{"formula": "CsI3Sn", "sg": "Pnma, #62", "xc": "GGA-PBE", "remark": "it relaxed far from the starting structure", "b-axis length [Å]": 12.516, "unit-cell edge length c [Å]": 8.682, "lab value": "a = 10.35, b = 4.763, c = 17.684 Å (300 K, X-ray diffraction, on the paper's own axes)"}
{"formula": "helvine (Be3Mn4O12SSi3)", "xc": "GGA-PBE", "a-axis length [Å]": 8.307, "lab value": "a = 8.294 Å (helvine)"}
{"formula": "zinc blende InP", "xc": "GGA-PBEsol", "bulk elastic modulus [GPa]": 67, "lab value": "bulk modulus 71 GPa (from measured elastic constants)"}
{"formula": "F5Nb", "sg": "C2/m, #12", "xc": "vdW-DF-cx", "formation enthalpy [eV/atom]": -3.15, "lab value": "formation enthalpy -1814 kJ/mol (MoF5 type)"}
{"formula": "orpiment (As2S3)", "xc": "r2SCAN-L", "average volume per atom [A^3/atom]": 25.3, "lab value": "volume 23.38 Å³/atom (diffraction)"}
{"formula": "AgHf", "sg": "P4/nmm, #129", "xc": "BEEF-vdW", "average volume per atom [A^3/atom]": 20.0}
{"formula": "Th3P4-type Nd3Te4", "xc": "HSE06+D3", "remark": "4f levels left out", "calculated E_gap [eV]": 0.00}
{"formula": "yellow-phase CsI3Pb", "xc": "GGA-PBEsol", "average volume per atom [A^3/atom]": 43.7, "lab value": "volume 44.51 Å³/atom (295 K, diffraction)"}
{"formula": "cuprostibite (Cu2Sb)", "xc": "vdW-DF-cx", "a-axis length [Å]": 3.970, "unit-cell edge length c [Å]": 6.097, "lab value": "a = 4, c = 6.103 Å (C38 type, tetragonal, X-ray diffraction)"}
{"formula": "Ag11KO16V4", "sg": "Pbca, #61", "xc": "GGA-PBE", "average volume per atom [A^3/atom]": 15.2}
{"formula": "InLa4S9Sb", "sg": "P4_12_12, #92", "xc": "PBE+D3", "average volume per atom [A^3/atom]": 24.4, "lab value": "volume 24.90 Å³/atom (293 K, diffraction)"}
{"formula": "Cs2HgSe8Sn3", "sg": "P2_12_12_1, #19", "xc": "LAK", "formation enthalpy [eV/atom]": -0.66}